Computed values

Calculations on NbRu3 (I4/mmm) (uniaxial strain ε = -1.2% along [001]) with DFT-PBEsol yield a density of states within about 0.2 eV of the Fermi level of 1.061 states/eV per atom, a mean Fermi velocity of 4.416 10⁵ m/s, an energy relative to the unstrained cell of 1.905 meV/atom and a uniaxial stress, positive in tension of -3.161 GPa.
With MS0, we obtain for indium monobismuthide (InBi) (P4/nmm) (-1.2% (100) biaxial strain) a mean in-plane stress, positive in tension of -0.760 GPa.
With rVV10, we obtain for Mn8Te3Se5 (Cm) (remark: not the ground state) a bulk modulus of 29 GPa.
Calculations on LaAuTe2 (R-3m) with DFT-HSE06 yield a calculated smallest direct gap of 1.971 eV.
Calculations on Cs2H2Te (C2/c) with MS-PBEl yield an electron effective mass of 0.64 electron masses.
Calculations on Zr4AgIn3 (P4/mmm) with SevenNet-0 (machine-learned potential) (remark: without LO-TO splitting) yield a highest zone-center phonon of 163 cm⁻¹.
Calculations on Tl3ClBr2 (P-3m1) with SCAN+rVV10 yield a calculated smallest direct gap of 2.328 eV.
With r2SCAN+rVV10, we obtain for TaPt2SSe5 (P3m1) a bulk modulus of 43 GPa.
With DFT-HSE06, we obtain for Ir4MgZnHf2 (I4/mmm) a density of states within about 0.2 eV of the Fermi level of 0.097 states/eV per atom.
Calculations on CoAu2CuIn2 (P3m1) with DFT-PBEsol yield a formation energy of 0.07 eV per atom.
With DFT-r2SCAN, we obtain for Hf6AlGaP (P-6) a volume of 19.3 Å³ per atom.
Calculations on Ga7AlSe5S3 (P3m1) (+2.25% [1-100]/[11-20] shear strain) with rev-vdW-DF2 yield a hole mass (harmonic mean over directions) of 0.300 m_e, an energy relative to the unstrained cell of 1.367 meV/atom and a shear stress of 0.815 GPa.
Calculations on ReSTe (P-6m2) with rev-vdW-DF2 yield a formation energy of -0.05 eV per atom.
With PET-MAD-S 1.6 (machine-learned potential), we obtain for NaAg2AlF6 (Fm-3m) a longitudinal speed of sound in a polycrystal of 4.524 km/s, a transverse speed of sound in a polycrystal of 2.273 km/s and an elastic Debye temperature of 329.0 K.
Calculations on ScCsSe2O8 (P-3m1) with MACE-MPA-0 (machine-learned potential) yield a volume of 19.9 Å³ per atom.
Calculations on C4H14Br2CoN2O6 (P21/c) with HISS yield a hole mass (harmonic mean over directions) of 2.029 m_e and a largest spin moment on one atom of 2.724 μB.
With WC, we obtain for In2Al3NSb4 (R3m) a density of states within about 0.2 eV of the Fermi level of 0.159 states/eV per atom.
With DFT-r2SCAN, we obtain for Ni5TlAs (P4/mmm) (in the Ni5AlAs lattice) a reflectance at 589 nm of 62.67 %, a refractive index at 589 nm of 2.301, an extinction coefficient at 589 nm of 3.709, a refractive index at 193 nm of 1.823 and an extinction coefficient at 193 nm of 1.536.
With r2SCAN+D3(BJ), we obtain for CHN5O3 (Cc) (uniaxial strain ε = -0.8% along [001]) a volume of 10.9 Å³ per atom. As measured, unstrained CHN5O3 (Cc) has a volume of 11.22 Å³/atom (173 K, diffraction).
Calculations on Cs2KVBr6 (Fm-3m) (spins alternating (001) planes) with DFT-HSE06 yield a magnetic moment of 0.00 μB per atom.
Calculations on VBr2Cl (Ama2) (on the lattice of TiBr2Cl) with DFT-HSE06 (remark: doubtful) yield a calculated band gap of 1.59 eV.
With DFT-HSE06, we obtain for CaGa2Se2Te2 (Cccm) (+1.2% (001) biaxial strain) a calculated smallest direct gap of 1.880 eV, a hole mass (harmonic mean over directions) of 0.537 m_e, an energy relative to the unstrained cell of 2.026 meV/atom and a mean in-plane stress, positive in tension of 0.919 GPa.
Calculations on Pd5Ag (C2/m) with DFT-HSE06 yield a density of states within about 0.2 eV of the Fermi level of 1.121 states/eV per atom.
With rev-vdW-DF2, we obtain for CrFeSe2F2 (Pm) a magnetic moment of 0.96 μB per atom.
Calculations on Na2MnSiSe4 (P-4) (+0.5% (100) biaxial strain) with DFT-HSE06 yield a calculated smallest direct gap of 2.918 eV and a largest spin moment on one atom of 4.423 μB.
With DFT-HSE06, we obtain for Ta4RhAl (I422) a calculated band gap of 0.00 eV.
Calculations on Y4HfZr3O14 (R-3m) with DFT-r2SCAN yield a density of 5.950 g/cm³, a mean distance to the nearest neighbour of 2.126 Å, a lattice constant a of 7.408 Å, a lattice constant c of 18.17 Å and a mean distance from the Zr site to its 6 nearest neighbours of 2.083 Å.
With SevenNet-0 (machine-learned potential), we obtain for Mn3AsCl2Br (Pm) (ε_biax = -1.5% in the (010) plane, all other strains zero) an energy relative to the unstrained cell of 1.679 meV/atom and a mean in-plane stress, positive in tension of -0.604 GPa.
Calculations on MnFeGe2 (Cmmm) with BEEF-vdW (remark: doubtful: it includes the strain energy of another functional's geometry) yield an energy relative to the P4/mmm order with 67% unlike pairs of 3.107 meV/atom.
Calculations on Hf5MoCo4 (P4/mmm) with SevenNet-l3i5 (machine-learned potential) yield a volume of 16.3 Å³ per atom.
Calculations on TaHf7N4 (P3m1) (-1.6% (0001) biaxial strain) with DFT-r2SCAN yield a strain normal to the (0001) plane of 0.889 %.
With SevenNet-0 (machine-learned potential), we obtain for BaCu2O2 (I4_1/amd) (under uniaxial strain of +2% in the [100] direction, other dimensions fixed) an energy relative to the unstrained cell of 1.968 meV/atom and a uniaxial stress, positive in tension of 1.792 GPa.